At the HISS+SOC level, PbMgSSe (space group P$\bar{4}$m2, tetragonal) (lattice fixed to that of CdMgSSe) shows a computed VBM–CBM gap of 0.42 eV.

At the PBEsol level, Ti6HfAl (space group P-6m2) (+1% biaxial strain in the (0001) plane) shows a computed VBM–CBM gap of 0.00 eV.

According to LAK, BeHgZnS$_{3}$ (space group Imm2, orthorhombic) has a computed VBM–CBM gap of 2.06 eV.

According to LDA (VWN), InSbS3 (space group C2/m) (+1% biaxial strain in the (100) plane) has a computed VBM–CBM gap of 0.95 eV.

At the HSE06 level, K$_{2}$SrSiO$_{4}$ (space group I$\bar{4}$2m, tetragonal) shows a computed VBM–CBM gap of 4.74 eV.

At the HSE06 level, ZnCd$_{3}$SSe$_{2}$Te (space group Cm, monoclinic) (under uniaxial strain of +2% in the [010] direction) shows a computed VBM–CBM gap of 1.45 eV.

At the r2SCAN+rVV10 level, Hg4Mg2TeSSe4 (space group #12) shows a computed VBM–CBM gap of 0.00 eV.

According to optB86b-vdW, Y$_{6}$P$_{3}$TeS$_{2}$ (space group C2/m, monoclinic) has a computed VBM–CBM gap of 0.00 eV.

At the HSE06 level, MgCdZn2Te4 (space group R3m) shows a computed VBM–CBM gap of 1.86 eV.

According to HSE06, B$_{4}$PAsSb$_{2}$ (space group R3m, rhombohedral) (under uniaxial strain of -0.5% in the [11$\bar{2}$0] direction) has a computed VBM–CBM gap of 1.04 eV.

At the r2SCAN0 level, CdZnSe$_{2}$ (space group P$\bar{4}$m2, tetragonal) (biaxially strained by -2% in the (001) plane) shows a computed VBM–CBM gap of 2.75 eV. In the lab, unstrained CdZnSe2 (alloy, F-43m) shows a band gap of 2.1 eV (experimental value quoted from Adachi's 2009 compilation).

According to LDA, In$_{4}$GaP$_{5}$ (space group I$\bar{4}$, tetragonal) has a computed VBM–CBM gap of 0.71 eV. As measured, Ga0.2In0.8P (alloy, F-43m) has a band gap of 1.54 eV (single crystal, 300 K, direct, absorption).

At the r2SCANh level, Cu$_{2}$ZnSnS$_{3}$Se (space group P1, triclinic) (under uniaxial strain of +1% in the [010] direction) shows a computed VBM–CBM gap of 1.01 eV.

At the MS-PBEl level, In3Al2GaP5Bi (space group Cm) shows a computed VBM–CBM gap of 0.31 eV.

According to r2SCAN+rVV10, SrPb$_{3}$O$_{4}$ (space group Pm, monoclinic) has a computed VBM–CBM gap of 2.22 eV.

At the HSE06 level, Ti$_{2}$Ta$_{2}$Mn (space group Fmmm, orthorhombic) shows a computed VBM–CBM gap of 0.00 eV.